Formula	Space group	Case	Method	Remark	Bulk modulus [GPa]	experiment
rhombohedral ScAlO$_3$	R32	-	DFT-PBE	-	198	ScAlO3 (orthorhombic perovskite, Pnma): bulk modulus 232 GPa (298 K)
monoclinic SbGa$_3$PAs$_3$	Pm	-	GFN1-xTB (tight binding)	-	66	-
cubic Mg$_2$Ge	-	-	vdW-DF-cx	-	52	bulk modulus 54.6 GPa (Voigt average from measured stiffnesses)
hexagonal Y$_2$O$_3$	P$\bar{3}$m1	-	DFT-PBEsol	-	151	Y2O3 (C-type cubic bixbyite, Ia-3): bulk modulus 147 GPa (powder, high-pressure XRD)
tetragonal BaCrSb$_2$	I4/mmm	-	SevenNet-l3i5 (machine-learned potential)	doubtful: it relaxed to a cell whose proportions differ from the given one's by over 8%	34	-
cubic Ga$_4$AsN$_3$	P$\bar{4}$3m	-	vdW-DF-cx	-	119	-
MgCd2S2Se	P3m1	-	SevenNet-l3i5 (machine-learned potential)	-	49	-
orthorhombic Al$_4$AsPSb$_2$	Fmm2	-	PET-OMat-S (machine-learned potential)	-	60	-
cubic LiZn	Fd$\bar{3}$m	-	DFT (r2SCAN)	-	46	-
tetragonal ZrWC$_2$	P4/mmm	-	DFT-PBEsol	-	309	-
cubic Ge	Ia$\bar{3}$	-	GFN1-xTB (tight binding)	-	63	Ge (diamond, Fd-3m): bulk modulus 77.8 GPa (single crystal, from stiffness constants)
B2 NiAl	Pm-3m	-	DFT-PBE	-	161	bulk modulus 166 GPa
tetragonal ordered Cd$_{0.8}$Zn$_{0.2}$O	I4/mmm	-	MACE-MPA-0 (machine-learned potential)	-	126	-
tetragonal LiZnBiS$_4$	I$\bar{4}$	at a pressure of 0.5 GPa	DFT-PBE	-	22	-
hexagonal InGa$_2$P$_3$	P6$_3$mc	-	GFN1-xTB (tight binding)	-	72	-
cubic BaTiO$_3$	-	at 4 GPa, relaxed from Imma	DFT-PBEsol	-	198	BaTiO3 (cubic perovskite, Pm-3m) at ambient pressure: bulk modulus 200 GPa
Sc2BiO4Br	P4/mmm	-	MACE-MPA-0 (machine-learned potential)	-	83	-
ferroelectric LiNbO3	R3c	-	DFT-PBE	-	103	bulk modulus 112 GPa
ZnHgS2	P4/mmm	-	DFT (r2SCAN)	-	86	-
orthorhombic WMoSiN	Pmm2	-	DFT-PBE	-	252	-
tetragonal ordered Sn$_{1.5}$Ge$_{0.5}$C	I$\bar{4}$m2	-	DFT-PBE	-	83	-
cubic MnZn$_3$	Pm$\bar{3}$m	-	DFT-PBE	not the ground state	89	-
Bi2OS2	P4/nmm	-	PBE+D3(BJ)	-	70	-
WMo3S8	P-6m2	-	GFN1-xTB (tight binding)	doubtful: it relaxed to a cell whose proportions differ from the given one's by over 8%	56	-
GaSb-I	-	-	SevenNet-l3i5 (machine-learned potential)	-	25	bulk modulus 56 GPa (zincblende)
monoclinic Pt$_2$Ni$_2$GeSi	Cm	-	SevenNet-l3i5 (machine-learned potential)	doubtful: it relaxed to a cell whose proportions differ from the given one's by over 8%	162	-
CoFeTiO5	Cm	-	PET-OMat-S (machine-learned potential)	-	164	-
orthorhombic AlGa$_2$N$_3$	Imm2	-	DFT-PBEsol	-	193	-
tetragonal LiAgCl$_2$	P4/mmm	-	PET-MAD-S 1.6 (machine-learned potential)	-	42	-
rhombohedral MgHfO$_3$	R32	-	DFT-PBE	-	148	-
NbP	I41md	-	MACE-MPA-0 (machine-learned potential)	-	202	bulk modulus 207 GPa (synchrotron XRD in a diamond anvil cell)
rhombohedral Ti$_5$Pt$_5$Ge$_3$Si$_2$	R3m	-	SevenNet-0 (machine-learned potential)	-	148	-